Calculated properties

| Crystal | Symmetry | Case | expt. | Functional | Remark | Result |
|---|---|---|---|---|---|---|
| L12 Fe3Ga | Pm-3m | - | Fe3Ga (Fm-3m): ordered moment = 1.7 μB (for Fe) | HSE06 hybrid DFT | - | DOS within ~0.4 eV of EF 0.526 states/eV per atom; spin polarization ratio near the Fermi energy -52.49 %; highest spin magnetic moment among all atomic sites 2.957 μ_B |
| Li2MgI4 | Cmmm | - | - | r2SCAN meta-GGA | doubtful | directional harmonic mean hole mass ⟨1/mh*⟩⁻¹ 0.770 m_0 |
| potassium tantalum oxide (KTaO3) | Pm-3m | +1% uniaxial strain along [111] | unstrained KTaO3 (perovskite, Pm-3m): band gap = 3.6 eV | DD-r2SCANH | - | theoretical VBM–CBM gap 4.16 eV |
| Rb2NaLiS2 | P-4m2 | - | - | PET-OMat-S (machine-learned potential) | - | shear modulus (VRH average) 11.81 GPa; Young's modulus (Voigt–Reuss–Hill average) 30.22 GPa; single-crystal elastic constant C11 39.56 GPa; single-crystal elastic constant C12 14.24 GPa; single-crystal elastic constant C13 16.29 GPa; single-crystal elastic constant C33 33.28 GPa |
| ZnSbTe | Pmn21 | - | - | DFT (PBEsol) | - | cell volume per atom 25.6 Å³ per atom |
| B2PAs | P-4m2 | at 8 GPa | - | HSE06 hybrid DFT | - | theoretical direct band gap 1.948 eV |
| CsBe4As3 | P4/mmm | - | - | PBE0 | - | theoretical VBM–CBM gap 1.83 eV |
| CrNiSe2 | P-31m | on the lattice of TiCrSe2 | - | r2SCAN meta-GGA | - | magnetic moment per atom 1.30 μB per atom |